DFT results

When Ti3Ta2C4(31-2) surface (C2/m) is calculated with PET-MAD, the machine learning force field (MLFF) energy of nondissociative CO adsorption at MLFF-relaxed geometries is -3.01 eV.
When Zr7GeMo4O16(PO4)8 (P1) is calculated with hybrid DFT (HSE06), the E_f is -2.66 eV atom⁻¹.
We ran DFT (r2SCAN) on the (310) surface of Pr2HgSi2 (P4/mbm) and found that its E_vac − EF is 3.39 eV.
We ran QSGW with the vertex on Cd5OS4 (I-4m2) and found that its vertex-corrected QSGW band gap is 2.44 eV and its lowest direct QP bandgap (QSGW incl. vertex correction) is 2.44 eV.
When BaNdGaO4 (P212121) is calculated with HSEsol, the volume per atom is 14.3 A^3/atom. As measured, it has a volume of 14.85 Å³/atom (diffraction).
We ran DFT (r2SCAN) on Bi8CuAl7(BO3)16 (P1) (remark: the magnetic order is undecided) and found that its largest local moment is 0.95 Bohr magnetons, its saturation magnetisation μ_0M_s is 0.02 T and its E(lowest non-FM order) − E(FM) is 0.0 meV per magnetic atom.
We ran DFT (r2SCAN) on TiFeP (P-62m) and found that its largest local moment is 1.93 Bohr magnetons, its saturation magnetisation μ_0M_s is 0.00 T, its magnitude of the spin polarization at the Fermi level is 0.00 % and its E(lowest non-FM order) − E(FM) is -55 meV per magnetic atom.
When LuAg2GaAl8S16 (I-4m2) is calculated with hybrid DFT (HSE06), the volume per atom is 22.5 A^3/atom.